Simulation summary

- Mg<sub>2</sub>CoAl<sub>3</sub>O<sub>8</sub> (R-3m, rhombohedral): r2SCAN+rVV10 ΔH<sub>f</sub> -2.97 eV atom⁻¹
- Al<sub>2</sub>TaN<sub>4</sub>H<sub>2</sub> (R-3m, rhombohedral): DFT-r2SCAN cell volume per atom 12.1 Å^3/atom
- Li<sub>3</sub>CuAl<sub>2</sub>O<sub>4</sub>F<sub>2</sub> (R-3m, rhombohedral): DFT-r2SCAN net spin moment 0.00 μ_B/atom
- 2H-WS<sub>2</sub> (P6<sub>3</sub>/mmc, hexagonal): G0W0 with spin-orbit coupling computed VBM–CBM gap 1.50 eV; vs expt.: band gap 1.35 eV (layer-type)
- gamma-Na<sub>2</sub>MoO<sub>4</sub>, (010) surface: DFT-r2SCAN ionisation energy 7.29 eV
- Hg<sub>3</sub>Zn<sub>2</sub>Be<sub>5</sub>Te<sub>10</sub> (I-42d, tetragonal): G0W0 with spin-orbit coupling computed VBM–CBM gap 2.09 eV
- Ta<sub>2</sub>Co<sub>5</sub>Ir (P4/mmm, tetragonal): DFT-r2SCAN magnetic energy difference ΔE = E<sub>other</sub> − E<sub>FM</sub> (lowest-energy other order) 11 meV per magnetic atom
- RhCu<sub>3</sub>H (C2/m, monoclinic): DFT-r2SCAN ΔH<sub>f</sub> 0.01 eV atom⁻¹
- Li<sub>9</sub>Ti<sub>20</sub>N<sub>30</sub> (C2/m, monoclinic): DFT-r2SCAN D<sub>calc</sub> 4.30 g/cc, cohesive energy 5.85 eV atom⁻¹, density of states at the Fermi energy 0.113 per eV per atom
- Gd<sub>2</sub>Th<sub>2</sub>UO<sub>10</sub> (Immm, orthorhombic): DFT-HSE06 computed minimum vertical gap between the valence and conduction bands 3.04 eV
- BaRuO<sub>3</sub> (P6<sub>3</sub>/mmc, hexagonal), no spin: DFT-r2SCAN cell volume per atom 14.4 Å^3/atom; vs expt.: BaRuO3 (R-3m): volume 13.78 Å³/atom (diffraction)
- GdIn13Se21 (P1): r2SCAN+rVV10 D<sub>calc</sub> 5.89 g/cc, energy relative to the most stable decomposition products 23 meV atom⁻¹, cohesive energy 3.48 eV atom⁻¹
- Co<sub>3</sub>Ni<sub>2</sub>Cu (P4/mmm, tetragonal): DFT-r2SCAN (remark: the magnetic order is undecided) max. atomic moment 2.00 μB, magnetization 1.22 T, absolute spin polarisation at the Fermi level 62 %, magnetic energy difference ΔE = E<sub>other</sub> − E<sub>FM</sub> (lowest-energy other order) 3 meV per magnetic atom
- HfZrO<sub>4</sub> (P2<sub>1</sub>, monoclinic): DFT-r2SCAN net spin moment 0.00 μ_B/atom
- Cd<sub>2</sub>SnGeAs<sub>4</sub> (I-4, tetragonal): r2SCAN+rVV10 modulus of elasticity in shear 28 GPa, tensile modulus 72 GPa
- HgMn<sub>6</sub>O<sub>13</sub> (P-1, triclinic): r2SCAN+U (remark: the magnetic order is undecided) net spin moment 0.90 μ_B/atom
- CsAgZrTe2S (Pnma): r2SCAN+rVV10 net spin moment 0.00 μ_B/atom
- ScTi4N4 (P2/c), dilute Cu solute: DFT-r2SCAN enthalpy of solution of Cu 2.64 eV, Cu solution enthalpy at saturation 2.72 eV, Cu solute misfit volume ΔV 9.8 Å^3, solution enthalpy difference (at saturation minus from the element) 0.07 eV
- V5Al2C3 (R-3m): DFT-r2SCAN ΔH<sub>f</sub> -0.60 eV atom⁻¹
- Zr<sub>5</sub>Ge<sub>4</sub> (P4<sub>1</sub>2<sub>1</sub>2, tetragonal), (100) surface: DFT-r2SCAN γ<sub>surf</sub> 1.79 J/m^2
- GeMoO<sub>4</sub> (P2<sub>1</sub>2<sub>1</sub>2, orthorhombic): r2SCAN+U computed minimum vertical gap between the valence and conduction bands 1.52 eV, computed SOC-corrected band gap 1.46 eV
- KLi<sub>8</sub>CuCo<sub>5</sub>Si<sub>5</sub>O<sub>20</sub> (Cc, monoclinic): r2SCAN+U D<sub>calc</sub> 3.45 g/cc, energy relative to the most stable decomposition products 44 meV atom⁻¹
- WBSe<sub>3</sub> (P-3m1, trigonal): DFT-HSE06 computed minimum vertical gap between the valence and conduction bands 2.05 eV, computed SOC-corrected band gap 1.45 eV
- CsHf<sub>2</sub>Ta<sub>5</sub>Bi (P4/nmm, tetragonal): r2SCAN+rVV10 D<sub>calc</sub> 12.11 g/cc, energy relative to the most stable decomposition products 44 meV atom⁻¹, cohesive energy 6.58 eV atom⁻¹, density of states at the Fermi energy 1.08 per eV per atom